Within optB86b-vdW, monoclinic IrNi3SiGe3 [Pm] is found to have a density of states N(E) averaged over approximately EF ± 0.2 eV of 0.309 states/eV per atom.
W3CoGe2Si6 [C2/m] was studied in PBE, where its volume per atom equals 14 Å³/atom.
ScAlN2 [P3m1] was studied in PBE0, where its computed smallest valence-to-conduction band gap at the same k-point equals 5.099 eV.
CsCl-type CuZr (-1.6% [110] uniaxial strain) was studied in PBEsol, where its volume per atom equals 17 Å³/atom.
rhombohedral Ga2AlN3 [R3] was studied in HSE06@PBE, where its computed E_gap equals 3.9 eV. As measured, Ga2AlN3 (alloy, P63mc) has a band gap of 4.09 eV (film, photoluminescence peak).
Within PBEsol, rhombohedral Hf4Ti3N7 [R-3m] (+4.5% [0001] uniaxial strain) is found to have a density of states N(E) averaged over approximately EF ± 0.4 eV of 0.355 states/eV per atom, an E(ε) − E(0) of 23.20 meV per atom and a uniaxial stress (+ tensile, − compressive) of 15.77 GPa.
A two-dimensional crystal of GeSSe (strained +2% along both in-plane axes) was studied in MACE-MPA-0 (machine-learned potential) (remark: without LO-TO splitting), where its highest Γ-point phonon frequency equals 292 cm⁻¹.
Within PBEsol, rhombohedral In5ScN6 [R3] is found to have a conduction-band effective mass of 0.10 m₀.
rhombohedral Ti2O3 [R-3m] (at 1.5 gigapascals) was studied in GFN1-xTB (tight binding) (remark: doubtful: it relaxed to a cell whose proportions differ from the given one's by over 8%), where its computed E_gap equals 0.8 eV. Experimentally, Ti2O3 (R-3c) at ambient pressure has a band gap of 0.1 eV.
Within HSE03, orthorhombic ordered CdS0.5Se0.5 [Amm2] is found to have a computed smallest valence-to-conduction band gap at the same k-point of 1.387 eV.
cadmium thiogallate (CdGa2S4) was studied in MACE-MPA-0 (machine-learned potential), where its formation energy equals -0.7 eV atom⁻¹.
tetragonal GaN5O14 [I-4] (under biaxial strain of +3% in the (001) plane) was studied in rev-vdW-DF2, where its volume per atom equals 13 Å³/atom. Experiment gives unstrained GaN5O14 (C2) a volume of 12.78 Å³/atom (173 K, diffraction).
Rb5AgTe3 [P-62m] (on the lattice of K5AgTe3) was studied in PET-OMat-S (machine-learned potential) (remark: without LO-TO splitting), where its highest Γ-point phonon frequency equals 139 cm⁻¹.
Within GFN1-xTB (tight binding), Al4SbPAs2 [Pm] (+0.75% uniaxial strain along [001]) is found to have a volume per atom of 22 Å³/atom.
monoclinic CrTiCN [Cm] (at 4.5 gigapascals) was studied in PBEsol, where its total magnetic moment per atom equals 0.0 μ_B/atom.
trigonal Hg6SSe5 [P3m1] was studied in AM05, where its volume per atom equals 28 Å³/atom.
Within rVV10, cubic MgSc2Se4 [Fd-3m] (in the MgSc2S4 lattice) is found to have a computed smallest valence-to-conduction band gap at the same k-point of 0.782 eV. In experiments on unstrained MgSc2Se4 (Fd-3m), the band gap is 2.3 eV (powder, optical absorption).
tetragonal Ba2PbZr3O9 [P4/mmm] was studied in LDA (remark: doubtful), where its harmonic mean of the directional hole effective masses equals 1.652 m₀.
tetragonal LiLaTi2O6 [I-42m] (at 4.5 gigapascals) was studied in RPBE (remark: doubtful), where its conduction-band effective mass equals 0.75 m₀.
Within r2SCAN, monoclinic SnGe2N4 [P2_1/m] (under biaxial strain of -1% in the (100) plane) is found to have a volume per atom of 14 Å³/atom.
Ga2PAs [R3m] (on the lattice of In2PAs) was studied in PET-OMat-S (machine-learned potential), where its wavenumber of the lowest-lying optical phonon at the Brillouin zone centre (negative if imaginary) equals 74.20 cm⁻¹.
rhombohedral La2TiFeO6 [R-3] (under biaxial strain of +2% in the (0001) plane) was studied in PBE, where its density of states N(E) averaged over approximately EF ± 0.2 eV equals 0.227 states/eV per atom, its electron spin polarization in an energy window around EF equals -100 % and its largest atomic spin magnetic moment equals 3.373 μ_B.
Within PBEsol, tetragonal HfO2 [P4_2/nmc] is found to have a D_calc of 10.80 g cm⁻³, a ⟨dNN⟩ of 2.057 Å, a lattice parameter along the a axis of 3.552 Å, a c-axis lattice parameter of 5.131 Å and a shortest Hf nearest-neighbor distance of 2.057 Å. Experiment gives HfO2 (tetragonal, P42/nmc) a density of 10010 kg/m³, or 10.01 g/cm³.
Within PBE, orthorhombic CdZnSSe [Pmm2] is found to have a harmonic mean of the directional hole effective masses of 0.242 m₀, a polycrystalline shear modulus in the Voigt-Reuss-Hill approximation of 21.55 GPa, a Young's modulus E in the Hill approximation of 57.26 GPa, a VRH Poisson's ratio of 0.328 and an isotropic aggregate VP of 4.170 km s⁻¹.